Computed values

Formula	Symmetry	Case	experimental value	Theory	Remark	Result
CoCu (11-20)	P-6m2	4.9 Å film	-	DFT-PBEsol	-	surface energy per unit area 2.30 J m-2
Ag4TiS4 (1 0 0)	I-42m	5.9 Å film	-	DFT-PBEsol	-	valence band maximum below the vacuum level 5.86 eV
Ca4PBiO	I4mm	neutral oxygen vacancy, 35-atom cell, from the pure elements	-	r²SCAN+D4	doubtful: it includes the strain energy of another functional's geometry	E_form 6.96 eV
TiMoGe2Si2	C2	(100) surface, 4.2 Å film	-	DFT-PBE	-	mean nearest-neighbour (NN) spacing 2.565 Å; geometric slab thickness excluding atomic radii 3.183 Å; minimum atomic pair distance r_min 2.544 Å
Ba2YNbO6	Fm-3m	(110) surface, 12.0 Å film	bulk Ba2YNbO6 (Fm-3m): band gap 3.8 eV (powder, diffuse reflectance)	HSE06@PBE	-	calculated electronic band gap 3.91 eV
HfSnO4	Pmmm	-	-	DFT-PBEsol	-	enthalpy of formation -2.70 eV atom⁻¹
ScTi3N4	R-3m	Nb substituting for Ti (site 1 of 2), 16.7% Nb	-	r²SCAN+D3(BJ)-ATM	-	mean density of states in a window of roughly ±0.4 eV centred on EF 0.347 states/eV per atom
FeNbSe4	P-6m2	-	-	rev-vdW-DF2	-	mean density of states in a window of roughly ±0.4 eV centred on EF 0.666 states/eV per atom; spin polarisation near the Fermi level -12.13 %; highest spin moment of any atom 1.570 μ_B
3R-MoS2	R3m	ultrathin sheet, 3 layers	MoS2 (P63/mmc): electron affinity 4 eV	optB88-vdW	doubtful	electron affinity 4.56 eV
Pt2Si	P31m	-	-	DFT-PBEsol	-	a-axis length 6.489 Å; c 3.546 Å
WCoCuAl (1 1 0)	P4mm	7.9 Å film	-	r²SCAN+rVV10	doubtful: it includes the strain energy of another functional's geometry	surface energy per unit area 2.44 J m-2
HfSnSe4	C2	-	-	DFT-PBE	-	me* 0.59 m₀